Calculated properties

VAu<sub>2</sub> (Cmcm) by r²SCAN+rVV10 (remark: in its own antiferromagnetic order) -> net magnetic moment 0.00 μB per atom
cubic spinel cadmium dichromium tetraoxide by HSEsol -> highest phonon at Γ with LO-TO splitting 719 cm⁻¹
t-sodium tetrathiophosphate by DFT-PBEsol (remark: without LO-TO splitting) -> highest zone-center phonon frequency 551 cm⁻¹ [experiment: highest zone-centre phonon 570 cm⁻¹ (powder, 100 K, Raman)]
rock-salt silver monobromide by B3LYP -> bulk modulus 33 GPa [experiment: bulk modulus 40.5 GPa (300 K)]
sphene (calcium titanosilicate) (C2/c) by HSEsol -> elastic constant C33 268 GPa, elastic constant C44 57.1 GPa, elastic constant C66 75.8 GPa
chalcopyrite copper thiogallate by r²SCANh (remark: without LO-TO splitting) -> highest zone-center phonon frequency 368 cm⁻¹ [experiment: highest zone-centre phonon 372 cm⁻¹ (chalcopyrite, Raman spectroscopy)]
scheelite calcium wolframate by vdW-DF2 -> longitudinal speed of sound 4.66 km/s, transverse speed of sound 2.52 km/s, Debye temperature 346 K [experiment: longitudinal speed of sound 4.616 km/s (tetragonal, 293 K, Hill average of measured adiabatic single-crystal elastic constants), transverse speed of sound 2.466 km/s (tetragonal, 293 K, Hill average of measured adiabatic single-crystal elastic constants), Debye temperature 349.5 K (tetragonal, 293 K, from elastic constants, Hill average of single-crystal elastic constants)]
HfAg (P4/nmm) by HSE06+D3 -> volume 18.6 Å³ per atom
Li4GeS4 (Pnma) by DFT-PBEsol -> lattice constant a 14.036 Å, lattice constant b 7.705 Å, lattice constant c 6.081 Å [experiment: a = 14.034, b = 7.755, c = 6.15 Å (diffraction, on the paper's own axes)]
Cs2SO4 (Pnma) by HSE06+D3 (remark: the highest of several in any direction) -> LO phonon at Γ 1190 cm⁻¹
spinel zinc thiochromite by DFT-r2SCAN -> isotropic Poisson's ratio 0.289, elastic constant C11 144 GPa, elastic constant C12 71.6 GPa, elastic constant C13 71.6 GPa, elastic constant C33 144 GPa
wurtzite beryllium monoxide (P6<sub>3</sub>mc), crystal structure from r2SCAN with D4 dispersion by DFT-r2SCAN -> electronic permittivity 2.95 [experiment: electronic permittivity 2.9 (from n squared)]
B2 thallium monochloride, r2SCAN+rVV10 optimized structure by G0W0 from r²SCAN, plus r²SCAN's shift by spin-orbit coupling -> theoretical band gap 3.16 eV [experiment: band gap 3.2 eV (cubic)]
pseudobrookite-type magnesium dititanate, using the r²SCAN-relaxed structure by RPA -> cohesive energy 6.04 eV per atom
LaPd<sub>2</sub>As<sub>2</sub> (I4/mmm) by revPBE -> formation energy -0.87 eV per atom
europium oxysulfate (C2/c) by B3LYP -> theoretical band gap 2.82 eV
Zn<sub>3</sub>In<sub>2</sub>S<sub>6</sub> (P3m1) by HSEsol -> volume 21.0 Å³ per atom [experiment: volume 22.29 Å³/atom (diffraction)]
paraelectric SbSI (Pnma) by DFT-HSE06 -> theoretical band gap 2.35 eV [experiment: optical gap 1.95 eV (paraelectric, 300 K, optical absorption edge)]
epsilon-Cu<sub>3</sub>Sn (Cmcm) by B3LYP -> volume 15.2 Å³ per atom [experiment: volume 14.27 Å³/atom (293 K, diffraction)]
ZnMoO4 (P-1) by HSE06+D3 (remark: D3 may have made this false; of the electrons alone, at long wavelengths) -> refractive index 1.82, birefringence 0.0495
Ti<sub>2</sub>Ga (P6<sub>3</sub>/mmc) by DFT-r2SCAN -> formation energy -0.46 eV per atom [experiment: formation enthalpy -117 kJ/mol, or -0.404 eV per atom (give or take 0.015, by high-temperature direct synthesis calorimetry)]
chalcopyrite silver gallium ditelluride by vdW-DF3-opt2 -> lattice constant a 6.355 Å, lattice constant c 12.176 Å [experiment: a = 6.301, c = 11.96 Å (chalcopyrite, 298 K)]
titanite-type CaSi<sub>2</sub>O<sub>5</sub> (C2/c) by HSE06+D3 -> theoretical least direct gap 7.40 eV
siderite (iron(II) carbonate) (R-3c) by B3LYP -> isotropic shear modulus 39.3 GPa, isotropic Young's modulus 106 GPa, isotropic Poisson's ratio 0.342, elastic constant C11 199 GPa, elastic constant C12 113 GPa, elastic constant C13 69.4 GPa [experiment: shear modulus 51 GPa (siderite, isotropic polycrystal average), Poisson's ratio 0.32 (siderite), C11 229 GPa (by Brillouin spectroscopy), C12 112 GPa (by Brillouin spectroscopy), C13 75 GPa (by Brillouin spectroscopy); FeCO3 (siderite, R-3c): Young's modulus 125 GPa (film, 298 K, average, polycrystalline corrosion scale grown on carbon steel, Vickers micro-indentation)]
rutile manganous fluoride (P4<sub>2</sub>/mnm) by B3LYP -> volume 13.5 Å³ per atom [experiment: volume 13.10 Å³/atom (diffraction)]
dibismuth trimolybdenum dodecaoxide (P2<sub>1</sub>/c) by PBE+D3 (remark: D3 may have made this false; it relaxed far from the starting structure) -> volume 14.5 Å³ per atom [experiment: volume 13.99 Å³/atom (diffraction)]
H-phase Ti<sub>2</sub>CS by optB88-vdW -> lattice constant a 3.207 Å, lattice constant c 11.249 Å [experiment: a = 3.21, c = 11.2 Å (hexagonal)]
orthorhombic LaScO3 (Pnma) by DFT-r2SCAN -> cohesive energy 7.12 eV per atom
alpha-gallium(III) arsenate by revPBE+D3 -> isotropic shear modulus 22.3 GPa, isotropic Young's modulus 56.0 GPa, isotropic Poisson's ratio 0.255, elastic constant C11 55.2 GPa, elastic constant C12 22.3 GPa, elastic constant C13 25.0 GPa [experiment: C11 59.3 GPa (by Brillouin spectroscopy, on a single crystal), C12 21.1 GPa (single crystal, Brillouin spectroscopy)]
zirconium triselenide (P2<sub>1</sub>/m) by revPBE+D3 -> formation energy -1.10 eV per atom
Li3BO3 (P21/c) by DFT-PBEsol -> volume 8.6 Å³ per atom [experiment: volume 8.74 Å³/atom (diffraction)]
1T-hafnium(IV) telluride (P-3m1) by OFR2 -> lattice constant a 3.947 Å, lattice constant c 6.769 Å [experiment: a = 3.949, c = 6.651 Å (octahedral, metal-rich sample)]